* Sr2MgWO6 (strontium magnesium tungstate) (I4/m), biaxial ε_∥ = -1%, (001) plane: PBE cell parameter a 5.571 angstrom, cell parameter along the c axis 8.117 angstrom, D_calc 6.321 g/cm³, average nearest-neighbor distance 2.084 angstrom, shortest center-to-vertex distance in the O coordination polyhedron 1.931 angstrom, longest O bond length in the first coordination shell 2.110 angstrom [experiment: unstrained Sr2MgWO6 (I4/m): a = 5.585, c = 7.946 Å (powder X-ray diffraction)]
* Al2PAs (P3m1), -1.5% biaxial strain in the (11-20) plane: PBEsol (remark: without LO-TO splitting) highest optical phonon frequency at Γ 466 cm-1
* Ba2NbZrO6 (P4/mmm): AM05 (remark: doubtful: it includes the strain energy of another functional's geometry) enthalpy of formation -3.03 eV per atom
* BaFe2B2O6 (I4/mcm): PBE+U enthalpy of formation -2.49 eV per atom
* B6As5N (P31m): MACE-MPA-0+D3(BJ) (machine-learned potential) C44 69.45 GPa, Poisson's ratio ν_H in the Hill approximation 0.265, aggregate compressional wave velocity V_P 7.213 km/s, isotropic aggregate V_S 4.078 km/s, Debye temperature from elastic constants 582.1 K
* BAl3P2As2 (P3m1): PBEsol electron effective mass m* 0.16 mₑ
* SeBr4 (P212121): TASK harmonic mean of the directional hole effective masses 2.725 mₑ
* W2Re2Se7Te (Pm), uniaxially strained by -1.5% along [100]: PBE+D3(BJ) V/N 20.2 Å3/atom
* ordered ZnSe0.4Te0.6 (I-4m2): Stillinger-Weber (force field) (remark: without LO-TO splitting) highest optical phonon frequency at Γ 310 cm-1
* rutile (titanium dioxide), +1% equibiaxial strain in (001), other strain components zero: LDA energy relative to the unstrained structure 3.194 meV atom⁻¹, ⟨σ_∥⟩ (tension positive) 4.842 GPa
* ferruccite (sodium tetrafluoroborate): r2SCAN enthalpy of formation -3.16 eV per atom [experiment: formation enthalpy -1843.5 kJ/mol, or -3.1844 eV/atom (298 K)]
* Li4AsH (I41/a), uniaxial ε_[001] = -2.25%, ε_⊥ = 0: PBEsol (remark: without LO-TO splitting) highest optical phonon frequency at Γ 957 cm-1
* TaWCrP3 (P3m1): MACE-MPA-0 (machine-learned potential) isotropic shear modulus μ (Hill approximation) 105.5 GPa, VRH Young's modulus 269.8 GPa, C11 305.8 GPa, C12 143.6 GPa, C13 147.2 GPa, C33 344.9 GPa
* SnSi2O6 (C2): PBE0@PBE calculated smallest direct gap 6.032 eV
* Sn2Ge3Si3 (Cm), +0.5% uniaxial strain along [100]: PET-MAD-S 1.6 (machine-learned potential) V/N 24.7 Å3/atom
* CuSe2O5 (C2/c), -0.75% biaxial strain in the (010) plane: SevenNet-0+D3(BJ) (machine-learned potential) (remark: not the ground state) energy relative to the unstrained structure 0.171 meV atom⁻¹, ⟨σ_∥⟩ (tension positive) -0.279 GPa
* Mg4In2SbAs (P4/mmm): PBEsol enthalpy of formation -0.15 eV per atom
* vacancy-ordered double perovskite cesium hexachloroplatinate (Fm-3m), biaxial ε_∥ = -0.75%, (001) plane: CHGNet 0.3.0 (machine-learned potential) energy relative to the unstrained structure 0.159 meV atom⁻¹, ⟨σ_∥⟩ (tension positive) -0.109 GPa
* YAlN2 (P4/mmm): PBEsol D_calc 5.010 g/cm³, average nearest-neighbor distance 2.276 angstrom, cell parameter a 3.237 angstrom, cell parameter along the c axis 4.551 angstrom, average nearest-neighbor distance at the 6-coordinate Al site 2.285 angstrom
* BaPd2PSb (P4mm): rVV10 enthalpy of formation -0.70 eV per atom
* HfAlCSi (R3m): PET-OMat-S (machine-learned potential) isotropic shear modulus μ (Hill approximation) 49.45 GPa, VRH Young's modulus 132.9 GPa, C11 256.8 GPa, C12 82.80 GPa, C13 85.88 GPa, C33 257.5 GPa
* rhombohedral BiAlO3 (R3c), -1.5% biaxial strain in the (0001) plane: PET-OMAD-S+D3(BJ) (machine-learned potential) energy relative to the unstrained structure 6.665 meV atom⁻¹, ⟨σ_∥⟩ (tension positive) -6.726 GPa
* Sn2GeC5 (P3m1): PBEsol D_calc 6.118 g/cm³, average nearest-neighbor distance 1.828 angstrom, cell parameter a 3.255 angstrom, cell parameter along the c axis 21.90 angstrom, average nearest-neighbor distance at the 4-coordinate C site 1.952 angstrom
* Fe2CoCu (P2/m), with the lattice vectors of Fe2CoPd: PBE net magnetic moment μ 1.76 Bohr magnetons per atom